First-principles data

| crystal | symmetry | system | theory | result | expt. |
|---|---|---|---|---|---|
| orthorhombic Mn3Rh | Cmcm | - | r²SCAN | cell volume per atom 14.2 Å3/atom | - |
| Ti6CoGa2 | P-62m | - | GGA-PBE | crystal density 5.59 g/cc; signed distance to the hull of all other phases (positive above) -1 meV/atom; cohesion energy 5.03 eV per atom; N(E_F) 1.42 per eV per atom | - |
| monoclinic La2NiGaO6 | C2/m | - | r²SCAN+U | cell volume per atom 11.7 Å3/atom | - |
| orthorhombic BaCuF4 | Cmc2_1 | - | r²SCAN | magnetic moment 0.00 μ_B/atom | - |
| hexagonal Mg3Au | P6_3/mmc | - | r²SCAN | bulk modulus B_0 64 GPa | - |
| tetragonal CaAuGa3 | I4mm | - | r²SCAN | crystal density 7.49 g/cc; signed distance to the hull of all other phases (positive above) -23 meV/atom; cohesion energy 3.36 eV per atom; N(E_F) 0.33 per eV per atom | - |
| AsF5 | P63/mmc | - | r²SCAN+D4 | cell volume per atom 14.2 Å3/atom | volume 15.42 Å³/atom (diffraction) |
| BaAu2 | Pnma | - | GGA-PBE | cell volume per atom 30.2 Å3/atom | BaAu2 (P6/mmm): volume 27.44 Å³/atom (diffraction) |
| Rb2IBr | R-3m | - | r²SCAN+rVV10 | crystal density 3.55 g/cc; signed distance to the hull of all other phases (positive above) 6 meV/atom; cohesion energy 2.99 eV per atom | - |
| triclinic LiNi2CrO4 | P-1 | transition: Curie | PBE force theorem | Curie-Weiss temperature Θ_CW from force-theorem exchange parameters -180 K | - |
| Y2ZrGe2 | P4/mbm | - | r²SCAN | heat of formation -0.85 eV per atom | - |
| orthorhombic LaNi2H7 | Amm2 | - | r²SCAN | magnetic moment 0.00 μ_B/atom | - |
| rhombohedral lithium orthotellurate (Li6TeO6) | R-3 | - | GGA-PBE | heat of formation -1.74 eV per atom | - |
| Rb2Tl5Mn2F11 | Amm2 | - | r²SCAN | largest atomic magnetic moment 4.16 Bohr magnetons; J_s 0.00 T; energy change from FM to the most stable non-FM ordering -30 meV per magnetic atom | - |
| orthorhombic BiCoF8 | Cmmm | - | r²SCAN+U | crystal density 5.16 g/cc; signed distance to the hull of all other phases (positive above) 28 meV/atom | - |
| monoclinic RbCrF3 | C2/c | - | r²SCAN+U | largest atomic magnetic moment 3.11 Bohr magnetons; J_s 0.61 T | - |